Simulation summary

Calculations on orthorhombic SbSBr (Pnma) with GGA-PBE yield a cell volume per atom of 31.0 A^3/atom. In the lab, it shows a volume of 26.75 Å³/atom (diffraction).